Computed values

Compound; Space group; Case; Functional; Remark; Volume [Å³/atom]; observed
ZnxMg1−xTiO3 (x = 0.5); R-3, #148; random substitutional alloy; r²SCAN; -; 10.3; -
Sn4As3; R-3m, #166; -; r2SCAN+rVV10; -; 24.9; volume = 24.76 Å³/atom (diffraction)
LaSc0.75Rh0.25O3; Pnma; random alloy; r²SCAN; -; 13.1; -
PdGeTe3; C2/m, #12; -; r2SCAN+rVV10; -; 30.2; -
HfxZn1−xRh (x = 0.5); Pm-3m, #221; random substitutional alloy; r²SCAN; -; 15.2; -
NixCo1−xSi2 (x = 0.238); Fm-3m, #225; random substitutional alloy; r²SCAN; -; 12.6; -
PbxCu1−xS (x = 0.867); Fm-3m, #225; random substitutional alloy; r2SCAN+rVV10; The cell didn't keep the structure that is given, since its atoms moved up to 1.4 Å from their sites, so its values are those of a distorted form; 25.1; -
Sn2Mg2As3P; C2, #5; -; r2SCAN+rVV10; -; 26.7; -
Y1.75Gd0.25O3; Ia-3; random alloy; r²SCAN; -; 15.0; -
NbN0.733S0.267; P-6m2; random alloy; r²SCAN; -; 12.1; -
Sn(Se1−xTex)2 (x = 0.2595); P-3m1, #164; random substitutional alloy; r2SCAN+rVV10; -; 28.2; -
Tl2Sn(BO3)2; R-3m; -; r2SCAN+rVV10; -; 13.8; -
MnxZn1−xNi (x = 0.5); Pm-3m, #221; random substitutional alloy; r²SCAN; -; 12.0; -
(GaxCo1−x)2O3 (x = 0.75); C2/m, #12; random substitutional alloy; r²SCAN; -; 10.3; -
Ba3SiO; C2/m, #12; -; r2SCAN+rVV10; -; 36.0; -
Nb2PbTl2O7; C2/m, #12; -; r2SCAN+rVV10; -; 15.0; -
SrRuO3; I4/mcm; -; r²SCAN; -; 12.1; SrRuO3 (Pnma): volume = 12.08 Å³/atom (diffraction)
NbCuO3F; P-1, #2; -; r²SCAN; -; 12.5; volume = 12.44 Å³/atom (diffraction)
Sc2BaO4; C2/c, #15; -; r²SCAN; -; 14.0; volume = 14.01 Å³/atom (diffraction)
MgxPd1−xF2 (x = 0.25); P4_2/mnm, #136; random substitutional alloy; r²SCAN; -; 13.3; -
VxIr1−xO2 (x = 0.25); P4_2/mnm, #136; random substitutional alloy; r2SCAN+U; -; 10.4; -
Sc2VO5; P1; -; r2SCAN+U; -; 11.0; Sc2VO5 (I-4): volume = 11.08 Å³/atom (296 K, diffraction)
In2Se3; C2/m, #12; -; r2SCAN+rVV10; -; 28.6; In2Se3 (R-3m): volume = 27.85 Å³/atom (diffraction)
Ba3As2O8; R-3m, #166; -; r²SCAN; -; 15.8; volume = 15.63 Å³/atom (diffraction)
ZrTe; P-6m2; -; r²SCAN; -; 24.3; volume = 23.68 Å³/atom (diffraction)
LaxSr1−xRh2Ge2 (x = 0.5); I4/mmm, #139; random substitutional alloy; r²SCAN; -; 18.9; -
Al3.75Co0.25C3; R-3m, #166; random substitutional alloy; r²SCAN; -; 11.4; -
TiScN2; R-3m, #166; -; r²SCAN; -; 10.3; -
NbTaO4; C2/m, #12; -; r²SCAN; -; 13.6; -
MnTi2O4; I41/a; -; r2SCAN+U; -; 11.6; -
MoTiN2; P4/mmm, #123; -; r²SCAN; -; 9.9; -
CaNi2P2; I4/mmm; -; r²SCAN; -; 14.1; -